Calculated properties

GaAlAsSb in P3m1, +0.8% biaxial strain in the (0001) plane by DFT-LDA => volume 25.4 Å³/atom
KCaCO₃F in #187, +1% equibiaxial strain in (0001) by PET-MAD-S 1.6 (machine-learned potential) => volume 14.4 Å³/atom [measured: unstrained KCaCO3F (P-6m2): volume 14.32 Å³/atom (293 K, diffraction)]